First-principles data

As measured, ZrN (Fm-3m) has a plasma energy of 7.35 eV (film, 295 K, Drude-Lorentz fit to published optical spectra) and a plasma energy of 8.07 eV (film, 295 K, Drude-Lorentz fit to published optical spectra). According to PBE, ZrN (P63/mmc) (on the lattice of NbN) has a DOS within ~0.2 eV of E_F of 0.310 states/eV per atom, a mean magnitude of the group velocity on the Fermi surface of 5.105 10⁵ m/s, a free-carrier plasma energy averaged over all directions of 5.792 eV, an ω_p (basal plane) of 4.478 eV, an intraband plasma frequency ω_p (E ∥ c) of 7.782 eV and a direction-averaged resistivity scaling figure of merit (ρ_0λ) of 9.799 10⁻¹⁶ Ω m².